Simulation summary

Experiment gives unstrained SrTiO3 (Pm-3m) a volume of 11.91 Å³/atom (diffraction). cubic strontium titanium oxide (#221) (+3% uniaxial deformation along [001]) was studied in PBE, where its volume equals 12.5 Å³/atom.
Within LDA, Ge₅Se₂SnTe₄ (#8) (+1% uniaxial deformation along [001]) is found to have a volume of 25.5 Å³/atom.
Within PBE, Hf3Sn (Fm-3m) is found to have a volume of 21.9 Å³/atom.
ordered Hf₀.₅Ti₀.₅N (#123) was studied in PET-OMAD-S (machine-learned potential), where its volume equals 10.4 Å³/atom.
Within SevenNet-l3i5+D3(BJ) (machine-learned potential), Mo₂S₇SeW₂ (#156) (biaxial ε∥ = -1%, (0001) plane) is found to have a volume of 17.5 Å³/atom.
Within PBE, WSi3C4 (P3m1) (+0.75% biaxial strain in the (0001) plane) is found to have a volume of 11.2 Å³/atom.
Within PET-OMAD-S (machine-learned potential), CaMg₁₄W (#187) is found to have a volume of 22.0 Å³/atom.
Measurements on Ag (P63/mmc) find a volume of 17.81 Å³/atom (diffraction). Within PBEsol, hcp Ag (P63/mmc) is found to have a volume of 16.7 Å³/atom.